First-principles data

Measurements on BiOCl (P4/nmm) find a band gap of 3.23 eV (powder, diffuse reflectance). When orthorhombic BiOCl (#62) is calculated with r2SCAN, the theoretical band gap is 3.5 eV. When trigonal NbLiNaO2 (#156) is calculated with MACE-MPA-0 (machine-learned potential), the G_VRH is 31.92 GPa, the aggregate Young's modulus Y (VRH) is 84.35 GPa, the C11 is 186.1 GPa, the C12 is 69.16 GPa, the C13 is 24.68 GPa and the C33 is 126.1 GPa.